Simulation summary

| Compound | Symmetry | Functional | Remark | Top optical phonon [cm-1] | experiment |
|---|---|---|---|---|---|
| CuGaS2 | P63/mmc | GGA-PBEsol | without LO-TO splitting | 460 | CuGaS2 (chalcopyrite, I-42d): highest zone-centre phonon = 372 cm⁻¹ (Raman spectroscopy) |